Crystal	Space group	Case	Theory	Remark	Result	experiment
YAuPb	F-43m	neutral Au vacancy, 24-atom cell, from the pure elements	WC	doubtful: it includes the strain energy of another functional's geometry	defect formation energy 1.8 eV	-
Pt2Si (diplatinum silicide)	Fmmm	Ni-for-Pt substitution, +1.2% biaxial strain in the (110) plane, 1/16 doping	DFT-PBEsol	-	average DOS within approximately ±0.4 eV of the Fermi level 0.287 states/eV per atom	-
Hf3Fe3PbGe2	P-62m	-	DFT-PBE	doubtful: it includes the strain energy of another functional's geometry	formation enthalpy -0.3 eV/atom	-
AlInNSb	R3m	Si-for-N substitution, site fraction 1/7	DFT (LDA)	-	substitutional energy 0.7 eV	-
HfS8Sn2Zr	Pm	nanosheet, number of layers: 2	r2SCAN+D3(BJ)	-	cleavage energy E_cl 0.3 J/m²	-
O3-potassium chromium disulfide	-	-	DFT-r2SCAN	-	volume 20 A^3/atom	volume = 19.99 Å³/atom (diffraction)
AlCuTi2	Pmmm	neutral Ti-on-Al antisite, 32-atom simulation cell, with respect to the elemental phases	DFT-PBEsol	-	defect formation energy 1.1 eV	-
half-Heusler FeSbTa	-	(110) surface, slab thickness = 14.7 Å	DFT-PBEsol	doubtful	E_vac − E_F 4.3 eV	-
GeSi2Sn	Pmm2	In-for-Si substitution (next to 4 Sn), site fraction 1/12	PET-OMat-S (machine-learned potential)	-	substitutional energy 0.5 eV	-
Ge4Si3Sn	P-43m	-	DFT-PBE	-	computed band gap E_g 0.2 eV	-
Al5As6In	Cm	(010) surface, slab thickness = 18.3 Å	DFT-PBEsol	-	ionization potential 5.3 eV	-
rutile chromium dioxide	P42/mnm	-	DFT-r2SCAN	-	average DOS within approximately ±0.2 eV of the Fermi level 0.167 states/eV per atom; degree of spin polarisation around E_F 100 %; maximum atom-resolved spin moment 2.241 μ_B	-
Cd3Mg3S8Se4Zn6	Cm	-	DFT-PBEsol	-	m_h* (harmonic average over directions) 0.455 mₑ; ΔE_mix vs. P3m1 MgCdZn2S4 and P3m1 MgCdZn2Se4 2.782 meV atom⁻¹	-
Ru3Ta2Ti	P4/mmm	(101) surface, slab thickness = 5.8 Å	PET-OMat-S (machine-learned potential)	-	surface energy γ 2.5 J/m²	-
L10 NiPt	P4/mmm	-	PET-OMat-S (machine-learned potential)	-	formation enthalpy -0.1 eV/atom	Pt0.5Ni0.5 (alloy, Fm-3m): formation enthalpy = -9.264 kJ/mol, or -0.09601 eV/atom (298 K, solid solution, from solid Pt and Ni)
C3Ge2Si5	Cm	-	optB86b-vdW	doubtful: it includes the strain energy of another functional's geometry	formation enthalpy 0.2 eV/atom	-